Calculated properties

| Formula | Space group | Case | Functional | Calculated min. direct gap [eV] | experiment |
|---|---|---|---|---|---|
| r-BN | - | two-dimensional (2D) nanosheet, layer count 2 | HSE06@PBE | 5.955 | BN (hexagonal (layered), P63/mmc): smallest direct gap 6.42 eV (film, 300 K, photocurrent excitation spectroscopy) |
| monoclinic GaK<sub>3</sub>P<sub>2</sub> | No. 15 | - | HSE06@PBE | 2.070 | - |
| trigonal ordered CdSe<sub>0.5</sub>Te<sub>0.5</sub> | No. 156 | - | HSE06@PBE | 0.936 | - |
| (11-20)-oriented trigonal ordered Mg<sub>0.5</sub>Zn<sub>0.5</sub>Se surface | No. 156 | 8.3 Å thick film | DFT (PBE) | 2.360 | - |
| orthorhombic MgSiN<sub>2</sub> | - | - | PW91 | 4.423 | MgSiN2 (Pna21): smallest direct gap 6.35 eV (film, optical transmittance) |
| (110)-oriented InP surface | - | 16.8 Å thick film | PBEsol+D3(BJ) | 0.825 | bulk InP (cubic (-43m), F-43m): band gap 1.35 eV |
| (110)-oriented zinc blende SnC surface | - | 10.8 Å layer with hydrogen surface passivation | DFT-LDA | 1.629 | - |
| (001)-oriented tetragonal RuWO<sub>4</sub> surface | No. 113 | 11.3 Å thick film | DFT (PBEsol) | 0.197 | - |
| sinoite (Si<sub>2</sub>N<sub>2</sub>O) | - | (010) facet, 5.5 Å thick film | DFT (PBE) | 2.720 | - |
| chalcopyrite AlAgS<sub>2</sub> | - | - | HSE06 hybrid DFT | 3.135 | band gap 3.19 eV (single crystal, 300 K, thermoreflectance) |
| open-framework Si (Si24) | - | (001) facet, 12.7 Å layer with hydrogen surface passivation | r2SCAN meta-GGA | 0.806 | bulk Si (Cmcm): smallest direct gap 1.51 eV (single crystal, optical absorption) |
| (110)-oriented zinc blende CdS surface | - | 12.6 Å thick film | HSE06@PBE | 2.293 | bulk CdS (sphalerite, F-43m): band gap 2.42 eV (298 K) |
| (11-20)-oriented trigonal Al<sub>2</sub>NP surface | No. 156 | 5.2 Å thick film | HSE06 hybrid DFT | 2.494 | - |
| (010)-oriented monoclinic ordered In<sub>0.5</sub>Ga<sub>0.5</sub>P<sub>0.5</sub>As<sub>0.5</sub> surface | No. 8 | 10.2 Å thick film | r2SCAN meta-GGA | 1.436 | - |
| trigonal ordered In<sub>0.5</sub>Ga<sub>0.5</sub>As | No. 156 | - | HSE06+D3(BJ) | 0.161 | In0.5Ga0.5As (alloy, F-43m): band gap 0.72 eV (polycrystal, 300 K, direct, n = 5e16 to 2.5e18 cm-3, photoconductivity) |
| SnSb2Te4 | R-3m | sheet, 1 layer | LDA (VWN) | 0.745 | - |